DFT results

rev-vdW-DF2 run on Pt2 Se3 Te3 V1 (No. 156) finished: volume per atom = 23.1 Å3/atom
DFT-PBEsol run on Sr3NiN2O (P4/mmm) finished: volume per atom = 17.5 Å3/atom
HSE06+D3 run on elemental chlorine (Cl) (No. 12) finished: volume per atom = 32.7 Å3/atom; vs expt.: Cl (Cmce): volume 27.53 Å³/atom (22 K, diffraction)
DFT-PBEsol run on Ni1 Ta1 Ti2 (No. 123) finished: volume per atom = 15.1 Å3/atom
DFT-r2SCAN run on aluminium orthophosphate (AlPO4) (No. 181), +1% biaxial strain in the (0001) plane finished: volume per atom = 14.3 Å3/atom; vs expt.: unstrained AlPO4 (P3121): volume 12.89 Å³/atom (diffraction)
PET-OMat-S (machine-learned potential) run on Fe5 Mn1 Pd2 (No. 139) finished: volume per atom = 13.0 Å3/atom
DFT-r2SCAN run on Ag1 Au2 Ta3 Zn6 (No. 65) finished: volume per atom = 15.7 Å3/atom
DFT-PBEsol run on Ni2In-type Mn2Sn, no spin finished: volume per atom = 13.6 Å3/atom; vs expt.: Mn2Sn (P63/mmc): volume 15.23 Å³/atom (diffraction)
DFT-r2SCAN run on Pb1 S3 Sn2 (No. 164) finished: volume per atom = 25.2 Å3/atom
vdW-DF-cx run on stannic selenide (SnSe2) (No. 166) finished: volume per atom = 26.3 Å3/atom; vs expt.: SnSe2 (P-3m1): volume 25.64 Å³/atom (diffraction)
SevenNet-l3i5 (machine-learned potential) run on palladium disulfide (PdS2) (No. 58) finished: volume per atom = 18.1 Å3/atom; vs expt.: PdS2 (Pbca): volume 18.99 Å³/atom (diffraction)
PET-MAD-S 1.6 (machine-learned potential) run on Cd1 Hg4 S1 Se3 Te1 (No. 20), -2% biaxial strain in the (010) plane finished: volume per atom = 29.6 Å3/atom
HSE06+D3 run on Bi1 F6 N1 Se2 (No. 65) (remark: doubtful: two programs disagree under rev-vdW-DF2) finished: volume per atom = 20.0 Å3/atom
DFT (LDA) run on Co1 Pd2 Zr1 (No. 123) finished: volume per atom = 14.2 Å3/atom
DFT-PBEsol run on C7 Ge5 (No. 8), -2.4% biaxial strain in the (001) plane (remark: doubtful: the cell isn't fully relaxed) finished: volume per atom = 10.9 Å3/atom
DFT-r2SCAN run on As1 O8 Sc2 V1 (No. 82), +1% uniaxial strain along [001] finished: volume per atom = 10.5 Å3/atom
DFT-PBEsol run on Zn6S2Te3Se (P1), at 4 GPa finished: volume per atom = 22.5 Å3/atom
PET-OMat-S (machine-learned potential) run on Cd1 O10 V4 (No. 38) finished: volume per atom = 15.6 Å3/atom
DFT-PBEsol run on WC-type zirconium monotelluride finished: volume per atom = 23.3 Å3/atom; vs expt.: volume 23.68 Å³/atom (diffraction)
PET-OMat-S (machine-learned potential) run on Ge1 Hf3 Si3 Zr1 (No. 6) finished: volume per atom = 17.6 Å3/atom
DFT (LDA) run on Au1 Ni5 (No. 123) finished: volume per atom = 11.2 Å3/atom
DFT-r2SCAN run on Ca1 Pb2 (No. 166) finished: volume per atom = 34.0 Å3/atom
DFT-PBEsol run on Al6 Ti1 W1 (No. 12), +0.5% uniaxial strain along [100] finished: volume per atom = 15.1 Å3/atom
DFT-r2SCAN run on Fe1 Sn4 (No. 124), +1.5% biaxial strain in the (001) plane (remark: doubtful) finished: volume per atom = 23.2 Å3/atom